DFT results

compound, space group, case, experiment, method, result
hexagonal KAgF2, P63/mmc, "+3% biaxial strain in (11-20), no Poisson relaxation", -, r²SCAN, calculated minimum direct band gap 2.526 eV
tetragonal In2Al2PAs3, P-4m2, -, -, GW (G₀W₀@r2SCAN), calculated minimum direct band gap 1.768 eV
monoclinic zirconium trisulphide, P21/m, -3.6% equibiaxial strain in (001), "unstrained ZrS3 (ZrSe3 type, P21/m): smallest direct gap = 2.57 eV (single crystal, E perpendicular to b, optical absorption)", B1WC, calculated minimum direct band gap 1.577 eV
tetragonal Cu2AlGaTe4, I-4, -, "Cu2AlGaTe4 (alloy, I-42d): band gap = 1.65 eV (film, optical absorption)", DD-RSH-CAM, calculated minimum direct band gap 1.883 eV
monoclinic YSc2In2N5, C2/m, -, -, GW (G₀W₀@r2SCAN), calculated minimum direct band gap 2.499 eV
rhombohedral Be3CdS3Se, R3m, -, -, SOGGA11-X, calculated minimum direct band gap 3.802 eV
trigonal In3Al3Sb5As, P3m1, -, -, HSE, calculated minimum direct band gap 0.456 eV
orthorhombic GeSi3O8, Cmmm, -, -, PBEsol0, calculated minimum direct band gap 6.877 eV
LaAuSe2, Pnnm, -3% biaxial strain in the (010) plane, -, r²SCAN, calculated minimum direct band gap 1.790 eV
orthorhombic In5P4Sb, Imm2, -, -, r2SCANh, calculated minimum direct band gap 0.748 eV
tetragonal Al4CN2O, I-42m, external pressure of 3 GPa, -, DD-r2SCANH, calculated minimum direct band gap 4.325 eV
orthorhombic SiSnGe2O8, Imm2, -, -, optB88-vdW, calculated minimum direct band gap 1.991 eV
rhombohedral AgTaCl6, R-3, +1.5% equibiaxial strain in (0001), -, r²SCAN, calculated minimum direct band gap 2.283 eV
triclinic InPSSe3, P1, -, -, HSE, calculated minimum direct band gap 2.946 eV
triclinic Cs3KH4O4, P1, -, -, GW (G₀W₀@r2SCAN), calculated minimum direct band gap 6.096 eV
trigonal Pb2CdI6, P-31m, -, -, r2SCAN+D3(BJ), calculated minimum direct band gap 2.967 eV
orthorhombic Be2ZnSSe2, Cmc21, -, -, evGW@r2SCAN, calculated minimum direct band gap 5.150 eV
MgHg2ZnTe4, P3m1, +1.12% shear strain between [11-20] and [0001], -, HSE, calculated minimum direct band gap 0.858 eV; strain-induced change in total energy 0.177 meV atom⁻¹; shear stress component 0.151 GPa
skippenite (Bi2Se2Te), R-3m, -, "Bi2Se2Te (alloy, R-3m): band gap = 0.25 eV (ARPES at 10-80 K)", SCAN+rVV10, calculated minimum direct band gap 0.688 eV
rhombohedral Mg4HgS5, R3m, -, -, BLYP, calculated minimum direct band gap 1.327 eV
rhombohedral Na2BaSnBr6, R3, -, -, GGA-PBEsol, calculated minimum direct band gap 3.421 eV
wurtzite AlSb, P63mc, +0.75% biaxial strain in the (0001) plane, "unstrained AlSb (cubic): smallest direct gap = 2.3 eV (4.2 K, at the Γ point)", DFT-LDA, calculated minimum direct band gap 0.799 eV
rhombohedral YZn3InO6, R3m, -, -, r2SCAN-L, calculated minimum direct band gap 1.022 eV
cubic LiYPtSn, F-43m, -, -, MS2, calculated minimum direct band gap 1.398 eV